DFT results

formula; symmetry; case; functional; ionization potential [eV]; experimental value
(10-10) Ge3Si surface; P63mc; H-passivated thin film, t = 6.8 Å; WC; 4.5; -
ScTlS2; P63/mmc; (11-20) surface, 3.7 Å film; PBEsol; 5.8; -
Ta2O5; Pmmn; (010) surface, 19.7 Å film; LAK; 5.9; -
(100) Ga2AlSb3 surface; Imm2; film 4.3 angstroms in thickness; HSE06; 5.3; -
HfSiC2; P63mc; (11-20) surface, 6.7 Å film; HSE06@PBE; 4.2; -
(110) chalcopyrite magnesium silicon nitride surface; -; film 6.5 angstroms in thickness; LDA; 5.4; -
SnSSe; P3m1; free-standing 2D crystal, 2 layers thick; PBE+D3; 6.3; -
AlGaN2; -; free-standing 2D crystal; r²SCAN; 5.5; -
(001) hafnia surface; Pbca; film 5.0 angstroms in thickness; r²SCAN; 7.7; -
BiSbS3; C2/m; free-standing 2D crystal, 1-layer slab; PBE+D3; 6.0; -
alpha-tin monoselenide; -; free-standing 2D crystal, 1-layer slab; rev-vdW-DF2; 4.5; SnSe (orthorhombic (GeS-type, Pnma)): ionisation energy = 4.92 eV ((100) face, XPS secondary cut-off)
(100) Si3GeSn2 surface; Imm2; H-passivated thin film, t = 6.2 Å; revPBE; 4.6; -